DFT results

DFT-LDA gives Y$_{2}$CuPt (space group #225) a near-Fermi-level density of states (DOS, window half-width ≈ 0.2 eV) of 0.630 states/eV per atom and a mean carrier speed at the Fermi energy of 5.180 10⁵ m/s.
r²SCAN gives TiTaAl6 (space group C2/m) an intrinsic resistivity at 300 K of 16.3 μΩ·cm.
AM05 gives Ni$_{2}$B (space group #194) a volume of 8.9 Å³/atom. In experiments on Ni2B (I4/mcm), the volume is 8.82 Å³/atom (diffraction).
DFT-LDA predicts that Ge$_{3}$Si$_{5}$ (space group #121) (remark: doubtful: it includes the strain energy of another functional's geometry) has a formation energy of 0.01 eV/atom.
r²SCAN predicts that Be2Cd3S3Te2 (space group R3m) has a density of 4.812 g cm⁻³, an average nearest-neighbor distance ⟨d$_{NN}$⟩ of 2.401 Å, a lattice constant a of 4.068 Å, a c-axis lattice parameter of 51.05 Å and an average nearest-neighbor distance at the 4-coordinate Be site of 2.402 Å.
r²SCAN predicts that B1 PbSe has a theoretical band gap of 0.66 eV. Experiment gives it a band gap of 0.28 eV (cubic, 298 K).
PET-MAD-S 1.6 (machine-learned potential) predicts that alpha-Sn (biaxial ε$_{∥}$ = -1%, (111) plane) has a volume of 35.2 Å³/atom. When unstrained Sn (Fd-3m) is measured, the volume is 34.19 Å³/atom (diffraction).
r²SCAN gives ferroelectric LiNbO3 (space group R3c) (+1% biaxial strain in the (0001) plane) a lowest zone-center optical phonon frequency (negative if imaginary) of 150.9 cm⁻¹, an orientationally averaged electronic relative permittivity ε$_{r}$,∞ of 4.879, a zero-frequency electronic refractive index (directional average) of 2.209 and a Δn (n$_{e}$ − n$_{o}$) of -0.073. In experiments on unstrained LiNbO3 (R3c), the electronic permittivity is 4.5 (single crystal, at 1060 nm, square of refractive index at 1.06 um), the refractive index is 2.21 (at 1550 nm) and the size of the birefringence is 0.0919 (single crystal, at 600 nm).
HSE predicts that Pd4Zn2GaSn (space group P4/mmm) has a volume of 15.2 Å³/atom.
HSE gives Ga$_{8}$PAs$_{6}$Sb (space group #160) a theoretical band gap of 0.51 eV.
r2SCAN+rVV10 gives Ag2WS4 (space group I-42m) (+3% uniaxial strain along [100], other dimensions held) a theoretical band gap of 1.36 eV.
LDA (VWN) gives Sn$_{2}$TiTe$_{6}$ (space group #12) a near-Fermi-level density of states (DOS, window half-width ≈ 0.2 eV) of 0.690 states/eV per atom.
r²SCAN predicts that Ga3Al3P2Sb4 (space group P3m1) has a density of 4.428 g cm⁻³, an average nearest-neighbor distance ⟨d$_{NN}$⟩ of 2.517 Å, a lattice constant a of 4.184 Å, a c-axis lattice parameter of 20.76 Å and an average nearest-neighbor distance at the 4-coordinate P site of 2.480 Å.
r²SCAN predicts that Sc$_{2}$CrN$_{3}$ (space group #139) (using the Sc$_{2}$TiN$_{3}$ cell parameters) (remark: without LO-TO splitting) has a top zone-centre optical mode of 635 cm⁻¹.
GGA-PBEsol predicts that In4BAs5 (space group R3m) (remark: without LO-TO splitting) has a top zone-centre optical mode of 596 cm⁻¹.
r2SCAN+SOC predicts that RbCO$_{3}$ (space group #167) (biaxially strained by -3.6% in the (11-20) plane, cell otherwise fixed) (remark: doubtful: the average over energy may be far from the value at the Fermi level itself, and can even change the other way) has a near-Fermi-level density of states (DOS, window half-width ≈ 0.2 eV) of 1.092 states/eV per atom.
r²SCAN predicts that Ga$_{2}$AlB$_{2}$P$_{5}$ (space group #8) (using the Ga$_{2}$AlB$_{2}$As$_{5}$ cell parameters) has a theoretical smallest direct gap of 1.271 eV.
rVV10 gives solid hydrogen peroxide (HO) a lowest zone-center optical phonon frequency (negative if imaginary) of 99.62 cm⁻¹.
HSE gives Cd$_{2}$GaBiO$_{6}$ (space group #146) (using the Cd$_{2}$AlBiO$_{6}$ cell parameters) (remark: without LO-TO splitting) a top zone-centre optical mode of 715 cm⁻¹.
HSE predicts that La$_{3}$As$_{2}$Bi (space group #164) (remark: without LO-TO splitting) has a top zone-centre optical mode of 175 cm⁻¹.
HSE predicts that ZrWSi (space group #189) (remark: doubtful: it includes the strain energy of another functional's geometry) has a formation energy of -0.56 eV/atom.
r²SCAN predicts that La2Ni2Zn (space group Immm) has an e-ph coupling constant of 0.790 and an electron mean free path at 300 K of 2.397 nm.
DFT-LDA predicts that Sc$_{2}$SbBi (space group #194) (biaxial ε$_{∥}$ = +0.5%, (0001) plane) has a volume of 24.9 Å³/atom.
HSE gives AuZn$_{3}$ (space group #221) a theoretical band gap of 0.00 eV. As measured, AuZn3 (primitive cubic, Pm-3n) has a band gap of 0 eV (a metal, no gap).